r²SCAN run on Rb₂FBr in P4/mbm, no. 127, -1% strain applied along the [100] axis finished: average electron effective mass = 0.42 m_e
SevenNet-0 (machine-learned potential) run on TlGaSTe in Fmmm, no. 69 (remark: without LO-TO splitting) finished: highest Γ-point phonon frequency = 269 cm-1
PBE run on chalcopyrite CuGaSe₂, pressurized to 4 GPa (remark: without LO-TO splitting) finished: highest Γ-point phonon frequency = 247 cm-1 [observed: CuGaSe2 (chalcopyrite, I-42d) at ambient pressure: highest zone-centre phonon 273 cm⁻¹ (single crystal, E mode, Raman)]
GFN1-xTB (tight binding) run on zinc-blende AlAs in F4̄3m, no. 216, biaxial ε∥ = -4.5%, (110) plane finished: energy difference ΔE with respect to the unstrained lattice = 31.55 meV atom⁻¹, average in-plane stress (tensile positive) = -4.989 GPa
PBEsol run on titanium tantalum vanadium carbide TiTa₂V₅C₄ in P3m1, no. 156, biaxial ε∥ = -3%, (0001) plane finished: unit-cell edge length a = 2.862 Å, lattice parameter c = 18.84 Å, ρ_calc = 8.853 g/cc, average nearest-neighbor distance = 2.026 Å, shortest Ti nearest-neighbour distance = 2.081 Å, largest Ti–ligand distance in the first coordination shell = 2.081 Å
WC run on V₂O₂Se in I4₁md, no. 109 finished: average DOS within approximately ±0.2 eV of the Fermi level = 0.804 states/eV per atom, spin polarization ratio near the Fermi energy = 35.19 %, largest atomic spin magnetic moment = 1.131 μB
PBEsol run on Ba2CuWO6 in Fm-3m, +1.2% shear strain between [110] and [001] finished: average DOS within approximately ±0.2 eV of the Fermi level = 0.211 states/eV per atom, spin polarization ratio near the Fermi energy = -86.54 %, largest atomic spin magnetic moment = 0.612 μB, energy difference ΔE with respect to the unstrained lattice = 0.477 meV atom⁻¹, stress in shear = 0.971 GPa
revTPSS run on greenockite (CdS), biaxial ε∥ = -2.4%, (0001) plane finished: volume = 25 A^3/atom [observed: unstrained CdS (P63mc): volume 25.12 Å³/atom (diffraction)]
PBEsol run on wurtzite BeTe finished: softest optical mode frequency at q = 0 (negative if unstable) = 65.82 cm-1, average ε∞ = 7.490 [observed: BeTe (zinc blende, F-43m): electronic permittivity 7 (298 K, infrared reflection)]
LDA (VWN) run on CoFe2Ni in P4/mmm finished: magnetic moment = 1.8 μB per atom
HSE06 run on thallium copper manganese nitride TlCuMnN₂ in P4̄m2, no. 115 finished: largest atomic spin magnetic moment = 3.126 μB
rev-vdW-DF2 run on Sn₄C₃Ge in P3m1, no. 156 finished: unit-cell edge length a = 3.708 Å, lattice parameter c = 12.77 Å, ρ_calc = 6.375 g/cc, average nearest-neighbor distance = 2.260 Å, shortest C nearest-neighbour distance = 2.203 Å, largest C–ligand distance in the first coordination shell = 2.250 Å
PET-OMat-S (machine-learned potential) run on bismuth iron aluminum oxide Bi₂FeAlO₆ in C2/m, no. 12, pressurized to 2 GPa finished: volume = 12 A^3/atom
PW91 run on yttrium lutetium aluminum oxide YLuAl₂O₆ in P3̄m1, no. 164 (remark: doubtful: it includes the strain energy of another functional's geometry) finished: enthalpy of formation = -3.3 eV/atom
PET-OMat-S (machine-learned potential) run on intermetallic TiNbAl₂ in P4/mmm, no. 123 finished: volume = 17 A^3/atom
LDA run on ordered Ga₀.₅Al₀.₅N in Pmc2₁, no. 26 finished: mh* (harmonic average over directions) = 0.607 m_e
PW91 run on chromium manganese vanadium oxide CrMnV₂O₇ in C2, no. 5 finished: average DOS within approximately ±0.4 eV of the Fermi level = 0.240 states/eV per atom, spin polarization ratio near the Fermi energy = 89.43 %, largest atomic spin magnetic moment = 4.063 μB
PBEsol run on barium titanium lead oxide Ba₂TiPbO₆ in Amm2, no. 38 finished: average electron effective mass = 0.56 m_e
GFN1-xTB (tight binding) run on W4S5Se3 in Cm, +0.5% uniaxial strain along [001] (remark: doubtful) finished: mh* (harmonic average over directions) = 1.268 m_e
Stillinger-Weber (force field) run on WSeTe, two-dimensional crystal, under an in-plane biaxial strain of -1% (remark: without LO-TO splitting) finished: highest Γ-point phonon frequency = 342 cm-1
r²SCAN run on Zr₂CN in P4/mmm, no. 123 finished: volume = 13 A^3/atom
LAK run on hafnium nitride HfN in P6₃/mmc, no. 194 finished: average DOS within approximately ±0.2 eV of the Fermi level = 0.246 states/eV per atom
r²SCAN run on ordered Hg₀.₇₅Zn₀.₂₅ in Pm3̄m, no. 221 finished: average DOS within approximately ±0.2 eV of the Fermi level = 0.316 states/eV per atom
MACE-MPA-0 (machine-learned potential) run on calcium cobalt oxide CaCo₂O₄ in Cmcm, no. 63, biaxial ε∥ = -1.5%, (001) plane finished: volume = 10 A^3/atom
revPBE run on NaLiTaNbO6 in R3, +1.5% biaxial strain in the (11-20) plane finished: energy difference ΔE with respect to the unstrained lattice = 3.069 meV atom⁻¹, average in-plane stress (tensile positive) = 2.584 GPa
AM05 run on intermetallic Ag₂CuAl in I4̄m2, no. 119 finished: volume = 15 A^3/atom
MACE-MPA-0 (machine-learned potential) run on CuCo3 in Cmmm finished: enthalpy of formation = 0.1 eV/atom
PBE run on potassium gadolinium chromium oxide KGdCr₂O₆ in P4/mmm, no. 123, biaxial ε∥ = -4.5%, (001) plane finished: unit-cell edge length a = 3.692 Å, lattice parameter c = 7.822 Å, ρ_calc = 6.174 g/cc, average nearest-neighbor distance = 2.027 Å, shortest Cr nearest-neighbour distance = 1.865 Å, largest Cr–ligand distance in the first coordination shell = 2.038 Å
HSE06 run on α-YbH₂ (remark: 4f levels left out) finished: theoretical band gap = 3.8 eV
GLLB-SC run on rock-salt SrSe, -1.2% strain applied along the [001] axis (remark: doubtful) finished: average electron effective mass = 0.41 m_e
PET-OMAD-S (machine-learned potential) run on GaB₃As₂Sb₂ in P3m1, no. 156, pressurized to 4 GPa finished: volume = 17 A^3/atom
PBE+D3(BJ) run on NbWS₂Se₂ in P6̄m2, no. 187, -1.5% strain applied along the [112̄0] axis finished: theoretical band gap = 0.0 eV